- NbBi$_2$Y$_4$SbS$_{14}$ (C2/m, No. 12): SevenNet-0 (machine-learned potential) volume 24.5 Å³ per atom
- SnSiC2 (P-4m2): GGA-PBEsol formation energy 0.34 eV per atom
- defect chalcopyrite cadmium aluminum sulfide (I$\bar{4}$, No. 82), biaxially strained by +1.2% in the (110) plane: PET-MAD-S 1.6 (machine-learned potential) volume 23.1 Å³ per atom [experiment: unstrained CdAl2S4 (I-4): volume 22.82 Å³/atom (diffraction)]
- CaMg2As2 (P-3m1), -0.8% biaxial strain in the (0001) plane: GGA-PBE energy relative to the unstrained cell 1.184 meV/atom, mean in-plane stress, positive in tension -0.989 GPa
- GeHf$_3$C$_3$Sn (P3m1, No. 156): WC (remark: doubtful: it includes the strain energy of another functional's geometry) formation energy 0.12 eV per atom
- HfYNO$_2$ (Pmma, No. 51): r²SCAN formation energy -2.89 eV per atom
- MnP-type nickel monosilicide (Pnma, No. 62), biaxially strained by +0.5% in the (001) plane: GGA-PBEsol longest distance from Si to its first shell of neighbours 2.676 Å, strain normal to the (001) plane -0.523 %
- ordered W$_{0.5}$Mo$_{0.5}$Se$_2$, nanosheet: GGA-PBE mean distance to the nearest neighbour 2.543 Å, height between the outermost atoms 3.349 Å, lattice constant a 3.319 Å, lattice constant b 5.749 Å, mean distance from the Se site to its 3 nearest neighbours 2.544 Å
- vanadium(III) borate (R$\bar{3}$c, No. 167), cell parameters taken from CrBO$_3$: HSE03 largest spin moment on one atom 1.563 μB
- ordered Ge$_{0.5625}$Si$_{0.4375}$ (Pm, No. 6): GGA-PBEsol shortest distance from Si to its first shell of neighbours 2.352 Å, longest distance from Si to its first shell of neighbours 2.422 Å
- α-copper indium selenide, +2% [001] uniaxial strain: HSE calculated smallest direct gap 0.597 eV [experiment: unstrained CuInSe2 (I-42d): band gap 1.03 eV]
- IrCuAl (P3m1): PET-OMat-S (machine-learned potential) elastic constant C44 51.77 GPa, Poisson's ratio (Hill average) 0.332, longitudinal speed of sound in a polycrystal 4.742 km/s, transverse speed of sound in a polycrystal 2.376 km/s, elastic Debye temperature 330.3 K
- ordered ZnS$_{0.5}$Se$_{0.5}$ (P$\bar{4}$m2, No. 115), -1.5% strain along the [100] axis, no transverse cell relaxation: Stillinger-Weber (force field) lowest optical phonon at the zone centre (negative if imaginary) 138.0 cm⁻¹
- BiSb (Fm-3m): PBE+D3 formation energy 0.04 eV per atom
- barium strontium ruthenium oxide (BaSrRuO$_4$) (I4mm, No. 107), biaxially strained by -4.5% in the (001) plane: SevenNet-0 (machine-learned potential) energy relative to the unstrained cell 33.85 meV/atom, mean in-plane stress, positive in tension -9.434 GPa
- In2O3 (P3121), +1% biaxial strain in the (11-20) plane, other dimensions held: r²SCAN (remark: doubtful) hole mass (harmonic mean over directions) 1.989 m_e